Calculated properties

When hexagonal gallium(II) sulfide is calculated with HSE, the computed E_gap is 2.31 eV. In experiments on it, the band gap is 2.62 eV (beta, hexagonal layered, single crystal, 10 K, optical transmission).
When Zn2BeO3 in Cmc21 is calculated with HSE, the computed E_gap is 3.94 eV.
We ran HSE on LiYSiO4 in P21/c and found that its computed E_gap is 6.98 eV.
We ran DD-r2SCANH with spin-orbit coupling on CuGa₂AsSe₂ in I4̄m2 and found that its computed E_gap is 0.65 eV.
We ran r²SCAN on Nb₄BeC₂ in Cmcm and found that its computed E_gap is 0.00 eV.
We ran DD-RSH-CAM with spin-orbit coupling on β-gallium(III) selenide in Cc and found that its computed E_gap is 2.46 eV. In the lab, it shows a band gap of 2.04 eV (β, 77 K, indirect, electroabsorption).
We ran r²SCAN on tantalum monosulfide (TaS) in P6̄m2 and found that its computed E_gap is 0.00 eV.
When CaBe₂N₂ in I4/mcm is calculated with HSE, the computed E_gap is 3.73 eV.
When AgGaSnSe₄ in I4̄ is calculated with r2SCAN+rVV10, the computed E_gap is 1.31 eV. In the lab, AgGaSnSe4 (tetragonal) shows a band gap of 1.7 eV.
We ran r2SCANh on InSbTe₃ in R3m and found that its computed E_gap is 0.57 eV.
When GaAlTe3 in Cc is calculated with DD-r2SCANH with spin-orbit coupling, the computed E_gap is 1.41 eV.
When AgMg₂GaS₄ in I4̄2m is calculated with HSE, the computed E_gap is 3.28 eV.
When BiIn₃Te₂ in P3̄m1 is calculated with HSE, the computed E_gap is 0.00 eV.
When α-sodium monouranate is calculated with DD-r2SCANH with spin-orbit coupling, the computed E_gap is 4.84 eV.
When Li2CdSnSe4 in Pmn21 is calculated with HSE, the computed E_gap is 2.31 eV. As measured, Li2CdSnSe4 (Pna21) has a band gap of 2.2 eV (powder, diffuse reflectance).
When alpha-cadmium chromate is calculated with HSE06+D3, the computed E_gap is 3.68 eV.
When Li₂WS₄ in P4̄2m is calculated with TASK, the computed E_gap is 2.52 eV.
We ran DD-RSH-CAM with spin-orbit coupling on ordered Ga₀.₂₅Al₀.₇₅N in Cm and found that its computed E_gap is 5.65 eV. In the lab, Ga0.25Al0.75N (alloy, wurtzite, P63mc) shows a band gap of 5.25 eV (film, 300 K, deep-UV photoluminescence).
When ZrSi₂O₆ in C2/c is calculated with HSE, the computed E_gap is 6.79 eV.
We ran HSE on scandium tellurate (Sc₂TeO₆) in P321 and found that its computed E_gap is 4.96 eV.
When Ti4CN in Imma is calculated with r²SCAN, the computed E_gap is 0.00 eV.
We ran HSE on thortveitite-type Sc2Ge2O7 in C2/m and found that its computed E_gap is 6.34 eV.
We ran HSE on CaGa₂Si₂O₈ in P1̄ and found that its computed E_gap is 6.02 eV.
We ran r2SCAN+rVV10 on Ag₂TeSe₂ in Cmc2₁ and found that its computed E_gap is 0.19 eV.
We ran r2SCAN+rVV10 on Pb2VO2(SeO3)2Cl in P21 and found that its computed E_gap is 1.50 eV. When Pb2VO2(SeO3)2Cl (monoclinic) is measured, the band gap is 2.41 eV.
When YGeTe₃ in R3̄ is calculated with HSE, the computed E_gap is 1.37 eV.
When terbium tantalate (TbTaO₄) in P2/c is calculated with HSE (remark: 4f levels left out), the computed E_gap is 5.72 eV. In the lab, TbTaO4 (C2/c) shows a band gap of 4.0 eV (optical transmittance).
We ran DD-r2SCANH with spin-orbit coupling on Al₂MoO₆ in P4₂/mnm and found that its computed E_gap is 2.76 eV.
We ran HSE06+D3 on BeHCl in Cmc2₁ and found that its computed E_gap is 6.84 eV.
We ran r²SCAN on Sc₂SeS₂ in Fddd and found that its computed E_gap is 1.06 eV.
When cubic perovskite strontium metasilicate is calculated with QSGW, the computed E_gap is 7.25 eV.
We ran HSE06+D3 on MgInBr₃ in Pnma and found that its computed E_gap is 2.34 eV.